| compound | symmetry | system | theory | remark | result | experimental value |
|---|---|---|---|---|---|---|
| rhombohedral NaTbO$_{2}$ | R-3m | - | DFT-HSE06 | - | calculated energy gap 4.54 eV | - |
| tetragonal PtPdZnGa | P4mm | - | optB86b-vdW | - | density of states within about 0.2 eV of the Fermi energy 0.286 states/eV per atom; mean carrier speed at the Fermi energy 8.129 10⁵ m/s | - |
| rhombohedral SrCa$_{2}$Sc$_{4}$O$_{9}$ | R32 | - | MACE-MPA-0+D3(BJ) (machine-learned potential) | - | B$_{0}$ 131 GPa | - |
| monoclinic PdCoNiAuIn$_{6}$ | Pm | +3% isotropic strain within the (001) plane | PET-OMat-S (machine-learned potential) | - | volume 20.6 Å³ per atom | - |
| trigonal CsRbCd$_{2}$SbP | P-3m1 | in the unit cell of CsRbZn$_{2}$SbP | PET-OMat-S (machine-learned potential) | - | polycrystalline shear modulus in the Voigt-Reuss-Hill approximation 13.76 GPa; E$_{Hill}$ 36.58 GPa; C$_{11}$ 66.03 GPa; C$_{12}$ 33.13 GPa; C$_{13}$ 22.88 GPa; C$_{33}$ 43.15 GPa | - |
| rhombohedral LaClAt$_{2}$ | R3m | - | r2SCAN+D3(BJ) | - | calculated energy gap 2.34 eV | - |
| hexagonal U$_{2}$Cr$_{3}$Si | P6$_{3}$/mmc | - | DFT-r2SCAN | - | cell length a 5.079 Å; unit cell dimension c 8.053 Å; D$_{calc}$ 12.19 g cm⁻³; mean NN distance 2.517 Å | a = 5.125, c = 8.265 Å (MgZn2 type) |
| AuCuBr6 | R-3 | -3% biaxial strain in the (0001) plane, other dimensions held | DFT-r2SCAN | - | E(ε) − E(0) 7.989 meV atom⁻¹; mean biaxial stress (tension positive) -1.665 GPa | - |
| orthorhombic Zr$_{2}$TiV$_{6}$Mn$_{3}$ | Immm | uniaxial strain ε = -0.5% along [001] | DFT-HSE06 | - | calculated energy gap 0.00 eV | - |
| hexagonal HfScZn$_{4}$ | P6$_{3}$mc | - | r2SCAN+SOC | - | volume 16.2 Å³ per atom | - |
| Mg2GeSiO6 | Cc | -1.2% uniaxial strain along [001] | DFT-PBEsol | - | E(ε) − E(0) 1.075 meV atom⁻¹; axial stress under uniaxial loading (tensile positive) -2.465 GPa | - |
| Cu2SiSe2S | Cmc21 | - | r2SCAN+rVV10 | - | electron effective mass 0.18 m₀ | - |
| tetragonal MnIrCoAl | P4/nmm | uniaxial strain ε = +0.8% along [001] | rVV10 | - | E(ε) − E(0) 0.339 meV atom⁻¹; axial stress under uniaxial loading (tensile positive) 1.189 GPa | - |
| 87R-SiC | - | -1.2% isotropic strain within the (11-20) plane | DFT-PBEsol | - | volume 10.1 Å³ per atom | unstrained SiC (R3m): volume 10.34 Å³/atom (diffraction) |
| Fe6PtPd | Fm-3m | +1% uniaxial strain along [001] | WC | - | density of states within about 0.2 eV of the Fermi energy 1.052 states/eV per atom; electron spin polarization in an energy window around E$_{F}$ -67.10 %; largest atomic spin magnetic moment 2.697 μB; E(ε) − E(0) 0.215 meV atom⁻¹; axial stress under uniaxial loading (tensile positive) 0.549 GPa | - |
| monoclinic MnFePt$_{3}$Ni$_{3}$ | C2/m | - | DFT-PBEsol | - | polycrystalline longitudinal sound velocity 5.127 km s⁻¹; polycrystalline transverse sound velocity 2.760 km s⁻¹; elastic Debye temperature θ$_{D}$ 393.0 K | - |
| tetragonal Mg$_{2}$Co$_{2}$Ge | P4/mbm | - | DFT-r2SCAN | doubtful | E$_{form}$ -0.03 eV/atom | - |
| trigonal VHf$_{2}$Se$_{6}$ | P-31m | - | r2SCAN+rVV10 | - | E$_{form}$ -1.27 eV/atom | - |
| monoclinic In$_{3}$AlSb$_{4}$ | C2/c | - | PET-MAD-S 1.6 (machine-learned potential) | - | total energy minus that of the C2/m configuration in which 42% of pairs are unlike -0.328 meV atom⁻¹ | - |
| palmierite-type Ba$_{3}$Nb$_{2}$O$_{8}$ | - | - | M08-SO | - | calculated smallest valence-to-conduction band gap at the same k-point 8.270 eV | - |
| hexagonal CaCdPH | P6$_{3}$mc | - | PET-OMat-S (machine-learned potential) | - | volume 19.3 Å³ per atom | - |
| hexagonal Mg$_{2}$Al$_{2}$O$_{5}$ | P6$_{3}$/mmc | - | DFT-HSE06 | - | calculated smallest valence-to-conduction band gap at the same k-point 5.457 eV; hole effective mass m$_{h}$* harmonically averaged over directions 2.237 m₀; median optical transition energy 13.43 eV | - |
| cubic ZrPdAgTl | F-43m | - | DFT-r2SCAN | - | D$_{calc}$ 11.20 g cm⁻³; mean NN distance 2.906 Å; cell length a 6.711 Å; mean distance between the silver site and the 8 closest atoms 2.906 Å | - |
| 4H-ZnS | - | uniaxial strain ε = -1% along [0001] | DFT-PBEsol | - | frequency of the lowest Γ-point optical mode (negative values denote imaginary frequencies) 55.83 cm⁻¹; average ε$_{∞}$ 6.027; long-wavelength refractive index n$_{∞}$ averaged over polarisation directions 2.455; Δn (n$_{e}$ − n$_{o}$) 0.000 | unstrained ZnS (F-43m): electronic permittivity 5.13; unstrained ZnS (wurtzite, P63mc): size of the birefringence 0.004 (single crystal, at 1400 nm); unstrained ZnS (zincblende, F-43m): refractive index 2.3 |